crystal; symmetry; method; remark; K/μ; v_l [km/s]; speed of sound (transverse waves) [km/s]; average sound velocity [km/s]; θ_D [K]; κ_ph,min [W/(m·K)]; expt.
SrLaNiO4; I4mm; r2SCAN+U; metallic, and in good metals electrons carry most of the heat; 1.90; 6.26; 3.48; 3.88; 491; 1.3; SrLaNiO4 (tetragonal K2NiF4 type, I4/mmm): Debye temperature = 405 K (ceramic, calorimetric, low-temperature specific heat below 16 K)
holmium orthovanadate; I4_1/amd; DFT (r2SCAN); -; 2.63; 6.13; 3.08; 3.45; 436; 1.2; -
FePd2Ag; R-3m; DFT (r2SCAN); metallic, and in good metals electrons carry most of the heat; 3.10; 4.55; 2.16; 2.43; 294; 0.81; -
HfCoRhZn; F-43m; DFT (r2SCAN); metallic, and in good metals electrons carry most of the heat; 2.52; 4.66; 2.38; 2.66; 326; 0.88; -
MgNiRuIn; F-43m; DFT (r2SCAN); metallic, and in good metals electrons carry most of the heat; 1.98; 5.35; 2.94; 3.28; 396; 1.0; -
Ca4OCl6; P6_3mc; DFT (r2SCAN); -; 2.39; 5.12; 2.65; 2.97; 315; 0.74; -
Ba2TaO5; Pnma; DFT (r2SCAN); -; 1.96; 4.47; 2.46; 2.74; 324; 0.82; -
MgRuSb; P4/nmm; DFT (r2SCAN); metallic, and in good metals electrons carry most of the heat; 2.24; 4.70; 2.49; 2.78; 307; 0.74; -
CdIn4P4S; R3m; r2SCAN+rVV10; -; 2.30; 4.78; 2.51; 2.81; 284; 0.63; -
KLa2CuS4; Cmcm; r2SCAN+rVV10; -; 1.94; 4.55; 2.51; 2.80; 283; 0.61; -
Ti2TaGaC2; P63/mmc; DFT (r2SCAN); metallic, and in good metals electrons carry most of the heat; 1.42; 6.68; 4.02; 4.45; 567; 1.5; -
YScIn2; Pmmm; DFT (r2SCAN); metallic, and in good metals electrons carry most of the heat; 2.02; 4.20; 2.29; 2.56; 263; 0.58; -
MgZr4; I4/m; DFT (r2SCAN); metallic, and in good metals electrons carry most of the heat; 2.22; 4.76; 2.53; 2.82; 296; 0.68; -
MnRhZn; Cm; DFT (r2SCAN); metallic, and in good metals electrons carry most of the heat; 2.27; 5.13; 2.70; 3.02; 376; 1.0; -
CrPd2Pt; P4/mmm; DFT (r2SCAN); metallic, and in good metals electrons carry most of the heat; 2.73; 4.66; 2.31; 2.59; 315; 0.86; -
Fe2Ni5Ga; Fmmm; DFT (r2SCAN); metallic, and in good metals electrons carry most of the heat; 2.34; 5.91; 3.08; 3.45; 460; 1.3; -